Simulation summary

Compound	Space group	System	Functional	Remark	Result
Re$_{2}$ZnN$_{4}$	No. 58	-	HSE06 hybrid DFT	-	computed band gap 1.07 eV
CdLi$_{2}$SiS$_{4}$	No. 121	-	r²SCAN+rVV10	-	magnetic moment per atom 0.00 μB per atom
Cu6Au3Be2Zn4	I4/mmm	-	r2SCAN meta-GGA	-	computed band gap 0.00 eV
Sr10As2S7	P21/c	neutral S vacancy	r2SCAN meta-GGA	-	change in net magnetic moment per vacancy 0.00 μ_B
Cs$_{2}$TeO$_{4}$	No. 62	-	r2SCAN meta-GGA	-	E$_{ST}$ (hole) 0.95 eV; hole polaron level above the VBM 2.35 eV
Mn3Al2Si4	C2	-	r2SCAN meta-GGA	-	shear modulus G 129 GPa; Young modulus 313 GPa
Ca$_{3}$Li$_{4}$Si$_{2}$N$_{6}$	No. 15	-	an estimate of Ce³⁺'s light (PBEsol ΔSCF and a learned potential's force constants)	-	predicted Stokes shift ΔS of the Ce³⁺ activator 0.20 eV; est. emission FWHM per band (Ce³⁺ doublet, 300 K) 196 meV
Sr2Ru3O8	C2/m	(100) surface	PET-MAD, on structures that it relaxed and DFT didn't	on (100), next to O	MLIP energy of adjacent coadsorbed H$_{2}$ fragments (MLIP-relaxed structures) 1.18 eV
AgLaPoO	No. 129	-	r2SCAN meta-GGA	-	magnetic moment per atom 0.00 μB per atom
LaCeTiO5	P21/m	-	r2SCAN meta-GGA	-	volume 15.2 Å3/atom
Hf$_{3}$Sr$_{8}$Ge$_{5}$O$_{24}$ (101)	No. 88	-	r2SCAN meta-GGA	may be polar	specific surface energy 1.34 J/m2
MgPd5Te4	C2	-	GGA-PBEsol	-	mass per unit volume 8.28 g/cm3; formation energy with respect to competing phases 73 meV per atom; electronic density of states at the Fermi level N(E$_{F}$) 0.52 per eV per atom